Task: estimate the MACE-MPA-0 (machine-learned potential) result for orthorhombic Cu1 La1 Sn2 (space group #63).
Answer: V/N 24.8 A^3/atom

Task: estimate the DFT (r2SCAN) result for SrRh2S6 (space group P-31m).
Answer: V/N 20.0 A^3/atom

When unstrained B1 Mg3 N3 (P63/mmc) is measured, the volume is 12.46 Å³/atom (diffraction).
Task: estimate the hybrid DFT (HSE06) result for tetragonal B1 Mg3 N3 (space group #123) (-2% equibiaxial strain in (001)).
Answer: V/N 10.3 A^3/atom

In experiments on Ni2SiO4 (Fd-3m), the volume is 9.30 Å³/atom (293 K, diffraction).
Task: estimate the DFT (r2SCAN) result for Ni2SiO4 (space group Fd-3m).
Answer: V/N 9.3 A^3/atom

Q: What does DFT (PBEsol) give for orthorhombic Ge1 Mg2 Si1 Sr2 (space group #46)?
A: The V/N is 25.4 A^3/atom.

Q: What does PET-MAD-S 1.6 (machine-learned potential) give for cubic B6 Ir21 Sn2 (space group #225) (at 20 gigapascals)?
A: The V/N is 12.2 A^3/atom.

Task: estimate the DFT (r2SCAN) result for rhombohedral Fe3 O8 Sb1 Zn2 (space group #166).
Answer: V/N 11.3 A^3/atom

Task: estimate the SG4 result for tetragonal Al4 As3 Ga1 Sb2 (space group #119).
Answer: V/N 25.0 A^3/atom

Task: estimate the N12 result for tetragonal Co1 Fe7 (space group #139).
Answer: V/N 11.0 A^3/atom

Q: What does DFT (PBEsol) give for trigonal Co2 In3 Ni6 Pd1 (space group #156)?
A: The V/N is 12.9 A^3/atom.

Q: What does rev-vdW-DF2 give for triclinic Au1 Br3 Fe1 I1 (space group #1)?
A: The V/N is 31.0 A^3/atom.

Task: estimate the PET-OMat-S (machine-learned potential) result for monoclinic Ge2 Ir1 Ni3 Si2 (space group #6) (-1.2% [001] uniaxial strain).
Answer: V/N 13.5 A^3/atom

Q: What does GFN1-xTB (tight binding) give for tetragonal Hf1 N5 Ti4 (space group #139) (+2.25% [110] uniaxial strain)?
A: The V/N is 9.5 A^3/atom.

Task: estimate the r2SCAN-L result for orthorhombic Ag1 Au2 Sb1 (space group #47).
Answer: V/N 22.2 A^3/atom

Q: What does OFR2 give for cubic Al1 Fe1 Os1 Ti1 (space group #216) (+1.2% equibiaxial strain in (001))?
A: The V/N is 13.3 A^3/atom.

Task: estimate the DFT (r2SCAN) result for tetragonal P2 Pt10 Ti1 Zr1 (space group #139).
Answer: V/N 15.6 A^3/atom

Task: estimate the DFT-LDA result for monoclinic Hf1 Pt1 Te8 Zr2 (space group #10).
Answer: V/N 27.3 A^3/atom

As measured, Sb (R-3m) at ambient pressure has a volume of 30.20 Å³/atom (diffraction).
Task: estimate the hybrid DFT (HSE06) result for cubic Sb (space group #229) (at 4 gigapascals).
Answer: V/N 24.8 A^3/atom

In the lab, C4H2N4S4 (C2/c) at ambient pressure shows a volume of 15.05 Å³/atom (291 K, diffraction).
Q: What does r2SCAN+D3(BJ) give for C4H2N4S4 (space group C2/c) (at 4.5 GPa)?
A: The V/N is 11.9 A^3/atom.

Task: estimate the MACE-MPA-0 (machine-learned potential) result for cubic Co2 Er1 Zr1 (space group #225) (-1.5% equibiaxial strain in (110)).
Answer: V/N 16.9 A^3/atom

Q: What does EAM (force field) give for monoclinic Fe2 Ni3 Pd2 (space group #12)?
A: The V/N is 12.4 A^3/atom.

Task: estimate the DFT (PBEsol) result for orthorhombic Ge1 Si1 Ti2 (space group #26).
Answer: V/N 15.1 A^3/atom

Task: estimate the SevenNet-0 (machine-learned potential) result for Pb3S2Te (space group P63mc).
Answer: V/N 38.4 A^3/atom

Q: What does rVV10 give for C14H12N2Se4 (space group P-1) (at 2 GPa)?
A: The V/N is 10.7 A^3/atom.